First-principles data

With DFT (LDA), we obtain for Fe$_5$Al$_3$ [Im-3m] (+1% biaxial strain parallel to (001)) a magnetic moment of 0.52 Bohr magnetons per atom. Calculations on TlSe-type In$_{0.5}$Ga$_{0.5}$Te (uniaxial [100] strain of +3%, laterally clamped) with MACE-MPA-0 (machine-learned potential) yield a strain energy of 2.584 meV atom⁻¹ and a stress along the uniaxial loading direction (positive for tension) of 0.837 GPa. With rVV10, we obtain for C$_7$H$_8$O$_2$Te [P-1] (under 4 GPa pressure) (remark: without LO-TO splitting) an ω$_{max}$(Γ) of 3166 1/cm. Calculations on Sr2Pd4As3 [I-4m2] with mBEEF yield a calculated energy band gap of 0.00 eV. With DFT-PBEsol, we obtain for EuAuBi [P63/mmc] (remark: doubtful: the average over energy may be far from the value at the Fermi level itself, and can even change the other way) an electronic DOS in a window of about ±0.2 eV centered on the Fermi energy of 1.496 states/eV per atom and an electron spin polarization in an energy window around E$_F$ of 92.55 %. Calculations on ordered SnSe$_{0.25}$S$_{0.75}$ [P-1] with GW (G0W0 from HSE06) yield a calculated energy band gap of 0.68 eV. Experimentally, SnSe0.25S0.75 (alloy, orthorhombic, Pnma) has a smallest direct gap of 1.2 eV (film, UV-Vis transmission). With DFT-HSE06, we obtain for Cd$_2$LaPt [Cmcm] (remark: without LO-TO splitting) an ω$_{max}$(Γ) of 143 1/cm. Calculations on ordered ScAgTe$_{1.75}$Se$_{0.25}$ [R3m] with DFT-PBEsol yield a calculated energy band gap of 0.41 eV.